Y$_{2}$Pt$_{2}$Ni (Immm, no. 71) was studied in r2SCAN+rVV10, where its mean atomic volume equals 19.5 Å³/atom.
Within SevenNet-l3i5 (machine-learned potential), LaPtGe$_{2}$As (I4mm, no. 107) (remark: doubtful: it relaxed to a cell whose proportions differ from the given one's by over 8%) is found to have a mean atomic volume of 21.4 Å³/atom.
BaNiO2 (Cmcm) was studied in TPSSh, where its mean atomic volume equals 15.6 Å³/atom. Measurements on BaNiO2 (Cmcm) find a volume of 15.58 Å³/atom (diffraction).
GaAlB$_{2}$P$_{4}$ (Amm2, no. 38) (-3% biaxial strain in the (001) plane) was studied in PBEsol+D3(BJ), where its mean atomic volume equals 14.7 Å³/atom.
Within DFT-PBEsol, MgCdZn$_{2}$Te$_{2}$S$_{2}$ (P2, no. 3) is found to have a mean atomic volume of 25.7 Å³/atom.
Within PET-OMat-S (machine-learned potential), Ti$_{4}$AgAl$_{5}$ (P4/mmm, no. 123) is found to have a mean atomic volume of 16.3 Å³/atom.
CoPt$_{8}$ (I4/mmm, no. 139) (+0.75% biaxial strain in the (001) plane) was studied in DFT-r2SCAN, where its mean atomic volume equals 15.0 Å³/atom.
Within DFT-PBEsol, Y$_{2}$ScCu$_{3}$O$_{6}$ (C2/m, no. 12) is found to have a mean atomic volume of 14.2 Å³/atom.
Within DFT-r2SCAN, Li$_{3}$N (Pm-3m, no. 221) (-1.5% uniaxial strain along [001]) is found to have a mean atomic volume of 14.3 Å³/atom. As measured, unstrained Li3N (P6/mmm) has a volume of 11.36 Å³/atom (diffraction).
Within GAM, HfRhNiCu (Pmmm, no. 47) (+1.6% biaxial strain in the (001) plane) is found to have a mean atomic volume of 14.6 Å³/atom.
Cs$_{2}$TeCl$_{4}$Br$_{2}$ (I4/mmm, no. 139) was studied in DFT-PBEsol, where its mean atomic volume equals 33.1 Å³/atom.
Zr$_{3}$Ga (Pm-3n, no. 223) was studied in DFT-PBEsol, where its mean atomic volume equals 20.1 Å³/atom.
Rb$_{2}$CsKAg$_{4}$S$_{4}$ (C2/m, no. 12) was studied in DFT-PBEsol, where its mean atomic volume equals 26.3 Å³/atom.
PbCdSn$_{2}$Se$_{4}$ (C2/m, no. 12) was studied in DFT-r2SCAN, where its mean atomic volume equals 27.0 Å³/atom.
Ca3SnSe4 (P4/mmm) was studied in DFT-r2SCAN, where its mean atomic volume equals 26.6 Å³/atom.
Within DFT-r2SCAN, MoAs$_{2}$ (Pa-3, no. 205) is found to have a mean atomic volume of 20.6 Å³/atom. Experiment gives MoAs2 (C2) a volume of 16.77 Å³/atom (diffraction).
rock-salt GaTe (Fm-3m) was studied in HISS+SOC, where its mean atomic volume equals 25.0 Å³/atom. Measurements on GaTe (C2/m) find a volume of 29.94 Å³/atom (diffraction).
NaLiZnS$_{2}$ (P3m1, no. 156) was studied in DFT-PBEsol, where its mean atomic volume equals 18.0 Å³/atom.
Within DFT-r2SCAN, antiperovskite Lu$_{3}$InN is found to have a mean atomic volume of 20.2 Å³/atom. As measured, it has a volume of 20.39 Å³/atom (diffraction).
AgAlS2 (R-3m) (-2.4% uniaxial strain along [1-100]) was studied in MACE-MPA-0 (machine-learned potential), where its mean atomic volume equals 19.9 Å³/atom. Experimentally, unstrained AgAlS2 (P3m1) has a volume of 18.14 Å³/atom (diffraction).
NbPd$_{4}$ (I4/m, no. 87) (-1% biaxial strain in the (001) plane) was studied in DFT-r2SCAN, where its mean atomic volume equals 15.1 Å³/atom.
ordered Mg$_{0.5}$Zn$_{0.5}$S (P3m1, no. 156) was studied in DFT-PBEsol, where its mean atomic volume equals 20.9 Å³/atom.
Ge7Si3 (R3m) (+0.8% biaxial strain in the (11-20) plane) was studied in HSEsol, where its mean atomic volume equals 21.8 Å³/atom.
ZrPt$_{2}$Ga (P6$_{3}$/mmc, no. 194) was studied in optB88-vdW, where its mean atomic volume equals 17.6 Å³/atom.
RaSrMgMoO6 (F-43m) was studied in r2SCANh, where its mean atomic volume equals 13.1 Å³/atom.
Within DFT-PBEsol, RuCo$_{2}$Ag (P3m1, no. 156) (at 3 GPa) is found to have a mean atomic volume of 12.6 Å³/atom.
Al$_{3}$PSb$_{2}$ (P3m1, no. 156) (+1.6% uniaxial strain along [0001]) was studied in PET-OMAD-S (machine-learned potential), where its mean atomic volume equals 26.2 Å³/atom.
LiAgPbF$_{6}$ (P312, no. 149) was studied in r2SCAN+SOC, where its mean atomic volume equals 14.1 Å³/atom.
ZnCd$_{3}$SSe$_{2}$Te (Cm, no. 8) (+2% uniaxial strain along [010]) was studied in DFT-r2SCAN, where its mean atomic volume equals 27.9 Å³/atom.
Ba$_{10}$SrLa (I4/mmm, no. 139) was studied in DFT-HSE06, where its mean atomic volume equals 62.8 Å³/atom.
CdAt2 (R-3m) (at 1.5 GPa) was studied in PET-MAD-S 1.6+D3(BJ) (machine-learned potential), where its mean atomic volume equals 35.3 Å³/atom.
Within PET-OMAD-S (machine-learned potential), Ba$_{3}$Si$_{5}$ (P-62m, no. 189) is found to have a mean atomic volume of 27.6 Å³/atom.